{"compound": "BaCuPS4", "space_group": "I-4", "method": "PBEsol+D3(BJ)", "remark": "doubtful", "hole effective mass (harmonic mean over directions) [m0]": 1.785}
{"compound": "Hf2TiV2Se10", "space_group": "P-3m1", "method": "LDA", "orbital contribution to the magnetic moment of the most magnetic element [μ_B]": -0.004, "ν_VRH": 0.195}
{"compound": "C18H10F2N2O4", "space_group": "P-1", "system": "at 3 GPa", "method": "r2SCAN+D3(BJ)", "V/N [Å³ per atom]": 8.7, "observed": "C18H10F2N2O4 (P-1) at ambient pressure: volume = 10.92 Å³/atom (293 K, diffraction)"}
{"compound": "MoNbAs3", "space_group": "C2/m", "system": "-1.6% biaxial strain in the (100) plane", "method": "GGA-PBEsol", "V/N [Å³ per atom]": 17.3}
{"compound": "Pt4Ni3PdAu4Al4", "space_group": "I4mm", "method": "GGA-PBEsol", "theoretical band gap E_g [eV]": 0.00}
{"compound": "C4H12F4O2Se2Sn2", "space_group": "P-1", "system": "at 2 GPa", "method": "rVV10", "V/N [Å³ per atom]": 10.8}
{"compound": "C3H3BrO2", "space_group": "Cmc21", "system": "at 4 GPa", "method": "HSE06+BSE", "electron–hole binding energy of the lowest direct excitonic state [eV]": 1.492, "E_X (lowest bright state) [eV]": 3.203, "strong-absorption onset (α = 10 μm⁻¹) [eV]": 3.065}
{"compound": "CrPd3", "space_group": "I4/mmm", "system": "at 7.5 GPa", "method": "TM", "electronic density of states near the Fermi level (within about 0.2 eV) [states/eV per atom]": 1.134, "DOS spin polarization near E_F [%]": 45.85, "maximum local spin moment [μ_B]": 2.748}